Simulation summary

Crystal & Space group & Case & Theory & Remark & Result & measured \\
\hline
orthorhombic Ga$_{4}$Al$_{2}$P$_{3}$Sb$_{3}$ & Pmm2, orthorhombic & - & DFT-PBE & - & energy relative to the P$\bar{4}$m2 ordering with 44% unlike pairs -0.123 meV per atom & - \\
rhombohedral In$_{3}$GaAlSb$_{5}$ & R3m, rhombohedral & - & DFT-r2SCAN & - & crystallographic density D$_{x}$ 5.320 g/cm³; average nearest-neighbour interatomic distance 2.734 angstrom; unit-cell parameter a 4.524 angstrom; unit-cell parameter c 55.47 angstrom; mean Sb-site bond distance (CN = 4) 2.773 angstrom & - \\
rhombohedral Y$_{2}$O$_{3}$ & R$\bar{3}$c, rhombohedral & -0.75% (0001) biaxial strain & DFT-PBE & - & strain component in the direction normal to (0001) 0.763 % & - \\
NbSnSe$_{4}$ & - & isolated sheet & DFT-PBEsol & - & vacuum work function 5.38 eV & - \\
Pd2SeTe & - & sheet, on the lattice of Mn2SeTe & DFT-PBEsol & - & theoretical energy gap 0.00 eV & - \\
HfSnS2Se2 & P3m1 & -3.6% biaxial strain in the (0001) plane & PBE+D3(BJ) & - & strain component in the direction normal to (0001) 1.922 % & - \\
tetragonal Ni$_{3}$Co$_{4}$ & I4/mmm, tetragonal & - & vdW-DF-C09 & doubtful: it includes the strain energy of another functional's geometry & formation energy per atom 0.00 eV/atom & - \\
trigonal AgBiNF & P3m1, trigonal & - & PBEsol+D3(BJ) & - & density of states within about 0.2 eV of the Fermi energy 0.514 states/eV per atom; average electron speed at the Fermi level 4.828 10⁵ m/s & - \\
monoclinic TaTiS$_{2}$Se$_{2}$ & C2/m, monoclinic & +0.75% (100) biaxial strain & PBE+D3(BJ) & - & density of states within about 0.2 eV of the Fermi energy 0.425 states/eV per atom; energy relative to the unstrained structure 1.090 meV per atom; mean in-plane stress (negative in compression) 1.294 GPa & - \\
tetragonal Mo$_{2}$N & - & +1.2% (001) biaxial strain & PET-OMAD-S (machine-learned potential) & - & energy relative to the unstrained structure 4.932 meV per atom; mean in-plane stress (negative in compression) 5.600 GPa & - \\
rhombohedral NaAgNb$_{2}$O$_{6}$ & R3, rhombohedral & - & SevenNet-l3i5 (machine-learned potential) & - & elastic stiffness coefficient c$_{44}$ 18.94 GPa; Voigt-Reuss-Hill Poisson ratio ν$_{VRH}$ 0.395; polycrystalline longitudinal sound velocity 5.030 km/s; polycrystalline shear wave velocity 2.098 km/s; Debye characteristic temperature from elastic data 302.6 K & - \\
LuYAl2O6 & Imm2 & on the lattice of LaYAl2O6 & DFT-PBE & - & average nearest-neighbour interatomic distance 2.003 angstrom; mean Lu-site bond distance (CN = 12) 2.694 angstrom & - \\
ZrNb3WC5 & R3m & - & DFT-PBEsol & - & formation energy per atom -0.55 eV/atom & - \\
rhombohedral Ag$_{2}$TaNbO$_{6}$ & R3, rhombohedral & - & MACE-MPA-0 (machine-learned potential) & - & elastic stiffness coefficient c$_{44}$ 2.29 GPa; Voigt-Reuss-Hill Poisson ratio ν$_{VRH}$ 0.425 & - \\
monoclinic TiHf$_{2}$NbO$_{8}$ & P2, monoclinic & - & DFT-PBEsol & - & mean atomic volume 13.0 Å3/atom & - \\
Hf2Si3C5 & R3m & - & DFT-PBEsol & - & mean atomic volume 12.9 Å3/atom & - \\
rhombohedral CdZnGe$_{2}$O$_{6}$ & R3, rhombohedral & - & DFT-r2SCAN & doubtful & directional harmonic mean hole mass ⟨1/m$_{h}$*⟩⁻¹ 2.519 m_e & - \\
cubic Na$_{2}$VNbO$_{6}$ & Fm$\bar{3}$m, cubic & - & GLLB-SC & doubtful & electron effective mass m* 0.60 m_e & - \\
rhombohedral KLi$_{6}$BiO$_{6}$ & R$\bar{3}$m, rhombohedral & uniaxially strained by +0.5% along [1$\bar{1}$00] & PET-OMAD-S+D3(BJ) (machine-learned potential) & - & energy relative to the unstrained structure 0.081 meV per atom; uniaxial stress σ (positive in tension) 0.498 GPa & - \\
tetragonal BaHfO$_{2}$S & P4/mmm, tetragonal & lattice fixed to that of PbHfO$_{2}$S & AM05 & doubtful & directional harmonic mean hole mass ⟨1/m$_{h}$*⟩⁻¹ 1.534 m_e & - \\
tetragonal MgPd$_{6}$Au & P4/mmm, tetragonal & - & DFT-PBE & - & theoretical energy gap 0.00 eV & - \\
tetragonal Cs$_{6}$CoZnCl$_{10}$ & I$\bar{4}$2m, tetragonal & - & DFT-PBEsol & - & largest local magnetic moment (spin contribution) 2.380 μ_B & - \\
monoclinic ZrPtS$_{4}$ & P2/m, monoclinic & uniaxially strained by -4.5% along [010] & DFT-PBEsol & doubtful & electron effective mass m* 0.33 m_e & - \\
monoclinic FeNiBP & Pm, monoclinic & at 8 gigapascals & DFT-PBEsol & - & unit-cell parameter a 4.065 angstrom; lattice parameter b 3.199 angstrom; unit-cell parameter c 5.636 angstrom; crystallographic density D$_{x}$ 7.090 g/cm³; average nearest-neighbour interatomic distance 2.036 angstrom; minimum distance from P to its nearest neighbors 1.963 angstrom & - \\
tetragonal BaNi2As2 & I4/mmm & +1.2% uniaxial strain along [110] & DFT-PBEsol & - & unit-cell parameter a 4.086 angstrom; unit-cell parameter c 11.58 angstrom; crystallographic density D$_{x}$ 6.948 g/cm³; average nearest-neighbour interatomic distance 2.541 angstrom; minimum distance from Ni to its nearest neighbors 2.334 angstrom; longest Ni bond length in the first coordination shell 2.334 angstrom & unstrained BaNi2As2 (I4/mmm): a = 4.142 Å \\
InI & Fm-3m & - & DFT-PBEsol & - & mean atomic volume 39.4 Å3/atom & InI (Cmcm): volume 37.35 Å³/atom (diffraction) \\
monoclinic BiSb$_{3}$SeTe$_{5}$ & Cm, monoclinic & +2.4% (010) biaxial strain, out-of-plane dimension fixed & PBE+D3(BJ) & - & energy relative to the unstrained structure 9.001 meV per atom; mean in-plane stress (negative in compression) 1.753 GPa & - \\
matlockite PbFCl & - & at 4 gigapascals & DFT-PBEsol & - & theoretical smallest direct gap 3.410 eV & PbFCl (P4/nmm) at ambient pressure: optical gap 4.59 eV (single crystal, transmission edge) \\
Bi2O2Se & I4/mmm & at 3 GPa & HSE06@PBE & - & theoretical smallest direct gap 2.202 eV & - \\
orthorhombic Co$_{3}$Ag & Pmmm, orthorhombic & -1.5% (001) biaxial strain & DFT-PBE & - & magnetization M 1.24 Bohr magnetons per atom & - \\
olivine MgNiSiO$_{4}$ & - & - & PBE+U & - & largest local magnetic moment (spin contribution) 1.800 μ_B & - \\
demicheleite-(Br) (BiSBr) & - & uniaxially strained by +1.2% along [001] & PBE+D3(BJ) & - & energy relative to the unstrained structure 0.173 meV per atom; uniaxial stress σ (positive in tension) 0.232 GPa & - \\